DFT results

Sc2CoSi2 in C2/m was studied in DFT-r2SCAN, where its bulk elastic modulus equals 121 GPa.

Within DFT-r2SCAN, tetragonal CoRu$_{3}$Sc$_{4}$ in #139 is found to have a bulk elastic modulus of 131 GPa.

Within DFT-r2SCAN, monoclinic Au$_{4}$Nb$_{7}$Pd$_{4}$Pt$_{12}$ in #8 is found to have a bulk elastic modulus of 228 GPa.

Within DFT-r2SCAN, tetragonal KPt$_{4}$Si$_{4}$ in #97 is found to have a bulk elastic modulus of 136 GPa.

Within DFT-r2SCAN, lutetium orthoaluminate perovskite is found to have a bulk elastic modulus of 221 GPa.

orthorhombic ordered AlSb$_{0.75}$As$_{0.25}$ in #31 was studied in r2SCAN+rVV10, where its bulk elastic modulus equals 62 GPa.

tetragonal HfSiTe (hafnium silicon telluride) in #129 was studied in r2SCAN+D4, where its bulk elastic modulus equals 49 GPa.

When ZnV2O6 (monoclinic ambient phase, C2/m) is measured, the bulk modulus is 129 GPa (300 K, high-pressure synchrotron powder XRD). columbite-type zinc metavanadate was studied in r2SCAN+rVV10, where its bulk elastic modulus equals 170 GPa.

tetragonal CHfNZr in #123 was studied in DFT-r2SCAN, where its bulk elastic modulus equals 257 GPa.

BaSi2-type barium digermanide was studied in DFT-PBEsol, where its bulk elastic modulus equals 33 GPa.

Within DFT-r2SCAN, rhombohedral N$_{2}$YZr in #166 is found to have a bulk elastic modulus of 216 GPa.

Ca8Pt in Fm-3m was studied in DFT-r2SCAN, where its bulk elastic modulus equals 20 GPa.